Simulation summary

Within DFT (r2SCAN), Li2TiO3 (Immm, No. 71) is found to have a computed Eg (direct) of 2.849 eV.
Within optB88-vdW, a two-dimensional (2D) nanosheet of CdZnCl4 (C2/m, No. 12) (2L) is found to have a computed Eg (direct) of 3.773 eV.
Within DFT (PBE), the HfSiC2 (11-20) surface (R3m, No. 160) (film 5.0 angstroms in thickness) (remark: doubtful: the gap is so narrow that the bands may be crossed or inverted) is found to have a computed Eg (direct) of 0.072 eV.
Ga4AlP2As3 (R3m, No. 160) was studied in hybrid DFT (HSE06), where its computed Eg (direct) equals 1.830 eV.
Within hybrid DFT (HSE06), Sn2SSe (Pmn21, No. 31) is found to have a computed Eg (direct) of 1.507 eV.
PbZnO2 (P21/m, No. 11) was studied in DFT (PBEsol), where its computed Eg (direct) equals 1.655 eV.
the AgCuBr2 (11-20) surface (P3m1, No. 156) (film 8.3 angstroms in thickness) was studied in DFT (PBEsol), where its computed Eg (direct) equals 1.245 eV.
alpha-quartz SiO2 (P3121) was studied in PBE+D3(BJ), where its computed Eg (direct) equals 6.026 eV. Measurements on SiO2 (P42/mnm) find an optical gap of 8.75 eV (single crystal, 290 K, optical absorption threshold).
A sheet of GeAsSe (Pnna) (1 layer) was studied in r²SCAN+rVV10, where its computed Eg (direct) equals 2.246 eV.
CsCl-type CsI (Pm-3m) was studied in PBE+D3(BJ), where its computed Eg (direct) equals 4.082 eV. In experiments on it, the band gap is 6.2 eV.
A two-dimensional (2D) nanosheet of Mg2SnBr6 (C2/m, No. 12) (2L) was studied in TPSS, where its computed Eg (direct) equals 3.300 eV.
Cs2FI (P4/mbm, No. 127) was studied in hybrid DFT (HSE06), where its computed Eg (direct) equals 4.263 eV.
Within hybrid DFT (HSE06), the Hg2Mg3S4Se (11-20) surface (R3m, No. 160) (film 6.2 angstroms in thickness) is found to have a computed Eg (direct) of 2.621 eV.
Within DFT (LDA), the (11-20) surface of AgGaSbCl (R3m) (6.5 Å film) is found to have a computed Eg (direct) of 1.005 eV.
Within HSE06@PBE, the Mg3ZnO4 (010) surface (C2/m, No. 12) (film 7.5 angstroms in thickness) is found to have a computed Eg (direct) of 3.035 eV.
Within hybrid DFT (HSE06), rocksalt BaTe (Fm-3m, No. 225) is found to have a computed Eg (direct) of 2.755 eV.
The (11-20) surface of Al2PAs (R3m) (5.9 Å film) was studied in DFT (PBE), where its computed Eg (direct) equals 0.305 eV.
K2HCl (R-3m, No. 166) was studied in hybrid DFT (HSE06), where its computed Eg (direct) equals 5.228 eV.
Within DFT (PBE), the In3NAsSb (11-20) surface (P3m1, No. 156) (film 8.3 angstroms in thickness) is found to have a computed Eg (direct) of 0.354 eV.
A two-dimensional (2D) nanosheet of Janus SnSSe (P3m1, No. 156) (2L) was studied in HSE06@PBE, where its computed Eg (direct) equals 1.936 eV.
Within WC, a two-dimensional (2D) nanosheet of PbBrI (P3m1, No. 156) (4L) is found to have a computed Eg (direct) of 2.031 eV.
Within DFT (PBEsol), a slab cut parallel to the (110) plane of ZnSe (approximately 10 Å thick) is found to have a computed Eg (direct) of 1.786 eV.
the SnSiO4 (100) surface (P-421m, No. 113) (film 4.5 angstroms in thickness) was studied in PBE0@PBE, where its computed Eg (direct) equals 5.298 eV.
SnGeSi4 (Imm2, No. 44) was studied in DFT (LDA), where its computed Eg (direct) equals 0.322 eV.
NbVO5 (Cm, No. 8) was studied in DFT (PBEsol), where its computed Eg (direct) equals 1.998 eV.
Within r²SCAN+rVV10, HfTiGe2Te8 (Cm, No. 8) is found to have a computed Eg (direct) of 0.416 eV.
Within HSE06+D3(BJ), rutile MgF2 (P42/mnm, No. 136) is found to have a computed Eg (direct) of 9.332 eV. When it is measured, the optical gap is 11.8 eV (single crystal, approximate one-photon absorption edge).
the CdSiAs2 (11-20) surface (R3m, No. 160) (film 8.2 angstroms in thickness) was studied in PBE+D3(BJ), where its computed Eg (direct) equals 0.542 eV. As measured, bulk CdSiAs2 (I-42d) has a band gap of 1.6 eV.
LaSiGeTaO8 (I-4m2, No. 119) was studied in HSE06@PBE, where its computed Eg (direct) equals 5.175 eV.
Within DFT (PBE), the GeSiO4 (110) surface (I41md, No. 109) (film 8.7 angstroms in thickness) is found to have a computed Eg (direct) of 2.789 eV.
Within HSE06+D3(BJ), MgPbO2 (P4/nmm, No. 129) is found to have a computed Eg (direct) of 2.888 eV.
CdZn3O4 (Cm, No. 8) was studied in PBE0@PBE, where its computed Eg (direct) equals 2.668 eV. Measurements on CdZn3O4 (alloy, P63mc) find a band gap of 2.46 eV (film, near-band-edge luminescence).